At the DFT (r2SCAN) level, Pb2HgSnS4 (No. 25) shows a calculated VBM–CBM gap of 0.00 eV.

According to r2SCAN+D3(BJ), cubic perovskite lanthanum gallate has a formation energy per atom of -3.03 eV/atom.

At the DFT (r2SCAN) level, BaIrAlO6 (No. 163) shows a total energy with respect to the P312-ordered phase of -0.698 meV per atom.

According to DFT (r2SCAN), CsCN (cesium cyanide) (No. 160) has a m_e* of 0.71 m0.

According to MACE-MPA-0 (machine-learned potential), Ti3VPt2Si3 (No. 156) has a VRH shear modulus G of 20.87 GPa, an E_Hill of 59.16 GPa, an elastic constant C11 of 159.4 GPa, an elastic constant C12 of 102.8 GPa, an elastic constant C13 of 100.6 GPa and an elastic constant C33 of 148.2 GPa.

According to hybrid DFT (HSE06), MnZnF4 (No. 15) has a magnetic moment of 0.83 μB/atom.

According to PET-MAD-S 1.6+D3(BJ) (machine-learned potential), C10Br8 (No. 14) has a VRH shear modulus G of 3.79 GPa, an E_Hill of 10.20 GPa and a Poisson's ratio (Voigt–Reuss–Hill average) of 0.346.

At the DFT (r2SCAN) level, CsTaBr6 (cesium hexabromotantalate(V)) (No. 12) (cell parameters taken from CsTaCl6) shows a calculated VBM–CBM gap of 1.90 eV.

According to DFT-PBEsol, Cd3ZnSe3Te (No. 6) has a hole conductivity effective mass (directional harmonic mean) of 0.177 m0.

According to DFT (r2SCAN), C40 VSi2 (P6222) (+1% biaxial strain in the (11-20) plane) (remark: doubtful) has a strain energy of 3.728 meV per atom.

At the MVS level, ZrTiPd2Si2 (P-4m2) (P-4m2 order with 67% unlike pairs) shows a density of electronic states g(E) within roughly 0.4 eV on either side of the Fermi level of 0.770 states/eV per atom.

At the LAK level, Ga4P3N (Pm-3m) (on the lattice of Ga4As3N) shows a calculated VBM–CBM gap of 0.00 eV.

According to OFR2, TiFeIr6 (P-6m2) (remark: not the ground state) has a formation energy per atom of -0.36 eV/atom.

As measured, W6Co6C (Fd-3m) has a = 10.897 Å. At the DFT-PBE level, eta-carbide W6Co6C shows a length of lattice vector a of 10.88 angstrom.

At the hybrid DFT (HSE06) level, MgCd4Se2Te3 (No. 160) shows a calculated VBM–CBM gap of 1.20 eV.

According to MACE-MPA-0 (machine-learned potential), NiCu2 (No. 63) has a VRH shear modulus G of 57.52 GPa, an E_Hill of 152.6 GPa, a Poisson's ratio (Voigt–Reuss–Hill average) of 0.327, a polycrystalline longitudinal sound velocity of 5.015 km s⁻¹, a transverse elastic wave velocity in the polycrystal of 2.545 km s⁻¹ and a Debye temperature (elastic) of 375.4 K.

At the DFT-PBEsol level, Ta5Nb4 (I4/mmm) (-3% uniaxial strain along [001]) shows a calculated VBM–CBM gap of 0.00 eV.

At the DFT (r2SCAN) level, NiSi2 (Fm-3m) shows a lowest ω_opt(Γ) (< 0 if imaginary) of 317.9 cm⁻¹.

At the Stillinger-Weber (force field) level, Hg2Zn4SeTe5 (No. 156) (remark: without LO-TO splitting) shows a highest-frequency Γ mode without LO–TO splitting of 295 cm⁻¹.

At the hybrid DFT (HSE06) level, Ca4SbS2Cl (No. 139) shows a cell volume per atom of 26.2 A^3/atom.

According to WC, Mg2Lu2O5 (No. 194) (remark: doubtful: it includes the strain energy of another functional's geometry) has a formation energy per atom of -3.05 eV/atom.

At the DFT (r2SCAN) level, FeNiF6 (No. 148) (under 4 GPa pressure) shows a density of electronic states g(E) within roughly 0.2 eV on either side of the Fermi level of 0.225 states/eV per atom, a near-E_F spin polarization of 100 % and a largest local magnetic moment (spin contribution) of 3.976 Bohr magnetons.

According to hybrid DFT (HSE06), Cu2AgInTiSe4 (No. 111) has a calculated direct band gap of 2.126 eV and a hole conductivity effective mass (directional harmonic mean) of 1.029 m0.

According to DFT-PBEsol, LaCN2F (No. 63) has a bulk modulus B_0 of 106 GPa.

At the PET-OMAD-S (machine-learned potential) level, LiSc2BiO6 (No. 146) ((0001) in-plane biaxial strain of -2.25%) shows a strain energy of 9.492 meV per atom and an average of the two in-plane principal stresses (tension taken as positive) of -5.875 GPa.

According to PET-MAD-S 1.6 (machine-learned potential), NbAlF3 (No. 221) has a formation energy per atom of -1.68 eV/atom.

At the DFT (r2SCAN) level, BaScAuTe3 (No. 63) shows a formation energy per atom of -1.32 eV/atom.

According to DFT (LDA), WAs2 (I4/mcm) has a calculated VBM–CBM gap of 0.00 eV.

At the SOGGA level, BaAg2IrF8 (No. 10) shows a density of electronic states g(E) within roughly 0.4 eV on either side of the Fermi level of 0.491 states/eV per atom, a near-E_F spin polarization of -34.46 % and a largest local magnetic moment (spin contribution) of 0.588 Bohr magnetons.

According to HISS, C4H12Br4FeP (No. 216) (under 1.5 GPa pressure) has a calculated VBM–CBM gap of 3.49 eV.

In the lab, unstrained Cr3Si (Pm-3n) shows a volume of 11.81 Å³/atom (diffraction). At the SCAN level, Cr3Si (Pm-3n) (+2% biaxial strain in the (001) plane) shows a cell volume per atom of 11.4 A^3/atom.

According to DFT (r2SCAN), HfNi2Si2 (No. 139) (uniaxial strain ε = +1.5% along [100]) has a c-axis lattice parameter of 9.546 angstrom, a ρ of 8.733 g/cm^3, a mean nearest-neighbour distance of 2.372 angstrom, a shortest Hf–X distance (X in the first shell) of 2.886 angstrom, a distance from Hf to its farthest first-shell neighbor of 3.060 angstrom and a mean transverse strain ε_trans of -0.452 %.